Computed values

At the r2SCAN level, tetragonal Mn2Co4SnSb in P4/mmm, No. 123 shows a maximum local magnetic moment of 3.49 Bohr magnetons, a magnetisation μ0M of 1.22 T, a modulus of the electron spin polarization P(EF) of 81 % and an energy of the lowest non-ferromagnetic order relative to the ferromagnetic state of 108 meV per magnetic atom. In the lab, Co2MnSn0.5Sb0.5 (alloy, Fm-3m) shows a saturation moment per atom of 1.315 μB (5 K, SQUID).

According to r2SCAN, rhombohedral Mn2Se3 in R3m, No. 160 has a maximum local magnetic moment of 3.94 Bohr magnetons, a magnetisation μ0M of 0.87 T, a modulus of the electron spin polarization P(EF) of 100 % and an energy of the lowest non-ferromagnetic order relative to the ferromagnetic state of 16 meV per magnetic atom.

According to r2SCAN+U, tetragonal BeCrO4 in I-4, No. 82 has a computed band-gap energy of 2.88 eV.

According to PBE, monoclinic NaOH in C2/c, No. 15 has a density of 1.94 g/cm3 and a cohesive energy of the solid of 3.46 eV atom⁻¹. Experiment gives NaOH (Cmcm) a density of 2.03 g/cm³ and a cohesive energy of 999.75 kJ/mol (enthalpy of atomisation at 298 K).

At the r2SCAN level, Lu2HfO4S in Cmcm shows a volume of 13.7 Å3/atom.

At the r2SCAN level, orthorhombic BaLa4PtSi4 in Cmcm, No. 63 shows a ΔHf of -0.82 eV atom⁻¹.

According to r2SCAN+U, PbFeF5 in C2/c has a maximum altermagnetic spin splitting of 0.31 eV, an avg. altermagnetic splitting ΔE_avg of 0.091 eV and an energy by which the lowest altermagnetic ordering is favored over its best non-AM competitor of 0.5 meV per magnetic atom.

According to rVV10, cinnabar-type HgTe has a total magnetic moment per atom of 0.00 μ_B/atom.

At the r2SCAN+U level, monoclinic Li4CrV3O8 in C2/m, No. 12 shows a density of 4.20 g/cm3 and a decomposition energy (negative if stable) of 4 meV/atom.

At the r2SCAN level, NaMn2AsS in I41md shows a volume of 21.3 Å3/atom.

At the PBE level, hexagonal LaHSe in P-62m, No. 189 shows a total magnetic moment per atom of 0.00 μ_B/atom.

According to r2SCAN, orthorhombic Ba2Ir4B in Imm2, No. 44 (spin polarisation off) has a shear modulus of 36 GPa and a Young's modulus E of 99 GPa.

At the PBE level, tetragonal Ba2SbH in I-42d, No. 122 shows a total magnetic moment per atom of 0.00 μ_B/atom.

According to r2SCAN+rVV10, orthorhombic Cs2TeSe4 in Cmcm, No. 63 has a density of 4.82 g/cm3, a decomposition energy (negative if stable) of -14 meV/atom and a cohesive energy of the solid of 2.90 eV atom⁻¹.

According to r2SCAN, orthorhombic TaW2GeC in Cmcm, No. 63 has a volume of 13.8 Å3/atom.

According to r2SCAN+U, rhombohedral FeO in R-3m, No. 166 has a volume of 11.9 Å3/atom. Experiment gives FeO (Fm-3m) a volume of 10.12 Å³/atom (298 K, diffraction).

According to r2SCAN, orthorhombic TaVBe in Imma, No. 74 has a volume of 13.3 Å3/atom.

At the r2SCAN level, GdMo2SiC in Cmcm shows a maximum local magnetic moment of 7.00 Bohr magnetons, a magnetisation μ0M of 0.00 T, a modulus of the electron spin polarization P(EF) of 0.0 % and an energy of the lowest non-ferromagnetic order relative to the ferromagnetic state of -5 meV per magnetic atom.

At the PBE level, triclinic GeAs2O4F2 in P1, No. 1 shows a density of 2.96 g/cm3, a decomposition energy (negative if stable) of -6 meV/atom and a cohesive energy of the solid of 4.34 eV atom⁻¹.

According to r2SCAN+rVV10, CaCuI3 in P-3m1 has a total magnetic moment per atom of 0.00 μ_B/atom.

According to HSE06, monoclinic Pb2TeO2F4 in C2/m, No. 12 has a computed band-gap energy of 3.61 eV.

At the r2SCAN+rVV10 level, tetragonal CdTlAs in P4/nmm, No. 129 shows a density of 8.35 g/cm3, a cohesive energy of the solid of 2.35 eV atom⁻¹ and a N(EF) of 0.079 per eV per atom.

According to PBE, NaB2F7 in P21212 has a density of 1.87 g/cm3, a decomposition energy (negative if stable) of 2 meV/atom and a cohesive energy of the solid of 5.07 eV atom⁻¹.

According to r2SCAN, rhombohedral LiOsO3 in R32, No. 155 has a magnetisation μ_0M computed with the r²SCAN functional of 0.00 T.

At the HSE06 level, RbNaHfTe3 in C2/c shows a computed smallest direct gap of 1.80 eV.

At the r2SCAN level, trigonal NaSc2Ti2O4 in P-3m1, No. 164 shows a ΔHf of -2.61 eV atom⁻¹.

At the PBE level, trigonal BaF2 in P31m, No. 157 shows a ΔHf of -3.79 eV atom⁻¹. Experimentally, BaF2 (Fm-3m) has a formation enthalpy of -1200 kJ/mol (298 K).

At the r2SCAN level, orthorhombic Co2Si in Pnma, No. 62 shows a computed band-gap energy of 0.00 eV. Measurements on it find a band gap of 0 eV (metallic, no gap).

According to r2SCAN+U, tetragonal CsV2O5 in P4/nmm, No. 129 has a maximum local magnetic moment of 0.64 Bohr magnetons, a magnetisation μ0M of 0.00 T and an energy of the lowest non-ferromagnetic order relative to the ferromagnetic state of -23 meV per magnetic atom.

At the r2SCAN level, tetragonal Ba2CuWO6 in I4/mmm, No. 139 shows a shear modulus of 64 GPa and a Young's modulus E of 164 GPa.

At the r2SCAN+U level, orthorhombic K2MnTiCl6 in Pmc21, No. 26 shows a maximum local magnetic moment of 4.47 Bohr magnetons, a magnetisation μ0M of 0.00 T and an energy of the lowest non-ferromagnetic order relative to the ferromagnetic state of -59 meV per magnetic atom.

At the r2SCAN level, monoclinic V6Ge2C in C2/m, No. 12 shows a volume of 12.7 Å3/atom.